Calculated properties

Q: What does PBE give for BaSrMn2O6 in P-6m2, no. 187 (in the ferromagnetic phase) (remark: doubtful: the gap is so narrow that the bands may be inverted)?
A: The mean electron effective mass is 0.85 electron masses.

Task: estimate the r2SCAN result for ZrTiSiGe in Pm, no. 6.
Answer: density of states within about 0.4 eV of the Fermi level 0.369 states/eV per atom

Q: What does mBJ give for NaCl-type rubidium hydride (ε_biax = -3% in the (001) plane)?
A: The computed smallest direct gap is 5.459 eV.
Experimentally, unstrained RbH (Fm-3m) has a band gap of 4.91 eV (powder, optical transmission).

Q: What does LDA give for SbBN2 in P-3m1, no. 164?
A: The hole mass (harmonic mean over directions) is 0.564 m_e.